DFT results

| formula | space group | system | functional | remark | result | measured |
|---|---|---|---|---|---|---|
| Pd2GeSi | Pmn21 | (100) surface, 5.2 Å film | revPBE | - | DOS within ~0.2 eV of EF 0.376 states/eV per atom | - |
| SnO (tin(II) oxide) | #31 | two-dimensional crystal, 1 monolayer | DFT (LDA) | - | electron affinity 3.14 eV | SnO (P4/nmm): electron affinity 3.8 eV (printed film about 4 nm thick, UPS) |
| GaSb (gallium(III) antimonide) | #123 | - | DFT-PBE | - | lattice parameter along the a axis 4.091 Å; c 9.039 Å; crystallographic density Dx 6.304 g/cc; ⟨dNN⟩ 2.879 Å; shortest interatomic distance 2.859 Å | GaSb (zincblende, F-43m): density 5.614 g/cm³ |
| Rh (metallic rhodium) | #225 | N_i^0, 27-site supercell, all Δμ = 0 relative to the elemental phases | DFT-PBE | doubtful: it includes the strain energy of another functional's geometry | energy of formation 2.40 eV | - |
| Th2S3-type dititanium trioxide(001) | #62 | slab thickness = 8.2 Å | DFT-PBEsol | - | WF 3.77 eV | Ti2O3 (R-3c): work function 3.9 eV (single crystal, (10-12) face, UHV cleaved) |
| LiBiO3 (lithium bismuthate) | #148 | - | DFT-PBEsol | - | computed max. energy gap near EF 1.278 eV; computed electronic gap between occupied and empty levels 1.278 eV | LiBiO3 (Pccn): band gap 1.63 eV |
| malayaite (CaSnSiO5) | - | - | SevenNet-0 (machine-learned potential) | - | E_f -2.54 eV/atom | - |
| Cu2O (dicopper oxide) | #224 | (111)-oriented surface, slab thickness = 4.9 Å | LDA+U | - | computed Eg^dir 1.129 eV | bulk Cu2O (Pn-3m): band gap 2.0 eV (0 K) |
| In2GaAl3P6 | Cm | - | DFT-PBE | doubtful | average electron effective mass 0.32 m0 | - |
| WS2 | P63/mmc | - | PBE+D3(BJ) | - | volume per atom 17.4 Å3/atom | volume 17.68 Å³/atom (diffraction) |
| NiCdZnSn | #156 | - | SevenNet-l3i5 (machine-learned potential) | - | compression modulus 59 GPa | - |
| Pt2Si3 | #194 | V_Si^0 (4-fold site), silicon-rich, 30 atoms/cell | DFT-PBE | - | energy of formation 0.74 eV | - |
| W3MoS2Se6 | #156 | V_Se^0 (site 3 of 6), 36-site supercell, all Δμ = 0 relative to the elemental phases | PET-OMAD-S+D3(BJ) (machine-learned potential) | - | energy of formation 3.25 eV | - |
| Ge3Si3N8 | #5 | V_Ge^0 (site 1 of 2), 28-atom host supercell | DFT-PBE | doubtful | largest local magnetic moment (spin contribution) 0.471 μ_B | - |
| CrZrN2(110) | #123 | slab thickness = 8.8 Å | DFT-PBE | - | DOS within ~0.2 eV of EF 0.331 states/eV per atom; near-EF spin polarization 31.99 %; largest local magnetic moment (spin contribution) 2.799 μ_B | - |
| GeCrTe3 | - | two-dimensional crystal | PW91 | - | largest local magnetic moment (spin contribution) 3.433 μ_B | - |
| 3R-MoSSe | R3m | sheet, 3 layers | DFT (LDA) | doubtful | average electron effective mass 0.73 m0 | - |
| CoFe(100) | #65 | slab thickness = 5.6 Å | LDA (VWN) | - | DOS within ~0.2 eV of EF 1.216 states/eV per atom; near-EF spin polarization -56.72 %; largest local magnetic moment (spin contribution) 2.807 μ_B | - |
| Ga2Te2S | #9 | V_Ga^0 (next to 2 S and 2 Te), 40-atom host supercell | PBEsol+D3 | doubtful: the moment doesn't fit the electron count, so bands are partly filled on this k-mesh | total spin magnetic moment of the cell 0.616 μ_B; largest local magnetic moment (spin contribution) 0.090 μ_B | - |
| eta2-AlCu | - | - | DFT (LDA) | - | volume per atom 13.2 Å3/atom | volume 14.03 Å³/atom (diffraction) |
| LuAlO3 (lutetium orthoaluminate) | #161 | - | PBE+D4 | doubtful: it includes the strain energy of another functional's geometry | E_f -3.36 eV/atom | - |
| Mg3ZnO4 | #11 | F_O (next to 3 Mg and 3 Zn), on 1 of 16 sublattice sites | DFT-PBE | - | lattice parameter along the a axis 5.281 Å; lattice constant b 3.039 Å; c 10.12 Å; mean distance between the dopant and its 6 nearest neighbours 2.263 Å; relative change in volume per atom 2.530 % | - |
| InGaSb2 | #156 | - | SevenNet-l3i5 (machine-learned potential) | - | volume per atom 33.2 Å3/atom | - |
| Ga2NAs | P3m1 | (11-20) surface, 5.4 Å film | DFT-r2SCAN | - | computed bandgap 0.84 eV | - |
| alpha-sodium ferrite(11-20) | - | slab thickness = 9.2 Å | DFT-r2SCAN | not the ground state | largest local magnetic moment (spin contribution) 3.887 μ_B | - |
| Ni2InBi(100) | #31 | slab thickness = 6.0 Å | optB88-vdW | - | WF 4.31 eV | - |
| M'-type yttrium orthotantalate | - | Hf_Y, on 1 of 4 sublattice sites | DFT-PBEsol | doubtful | substitution energy E_sub 2.09 eV | - |
| PtAs2 | Pa-3 | - | MS2 | - | computed max. energy gap near EF 0.357 eV; computed electronic gap between occupied and empty levels 0.357 eV | band gap 0.8 eV (polycrystal, thermal gap, approximate, sintered sample, from 700-1000 K data, resistivity vs temperature) |
| SnC2SiO8 | #44 | - | r²SCAN+D3(BJ) | - | average electron effective mass 0.43 m0 | - |
| AgCuIn4 | Cmme | (110) surface, 9.4 Å film | DFT-PBEsol | - | specific surface energy 0.65 J/m^2 | - |
| WMo3S4Se4 | #156 | V_Mo^0 (next to 3 S and 3 Se), 36-site supercell, all Δμ = 0 relative to the elemental phases | PBE+D3(BJ) | - | energy of formation 5.73 eV | - |
| Na6S5O | #157 | - | DFT-r2SCAN | doubtful: the cell and its end members may not have kept one structure | NaO–NaS mixing energy (P-62m endmembers as reference) -3.899 meV per atom | - |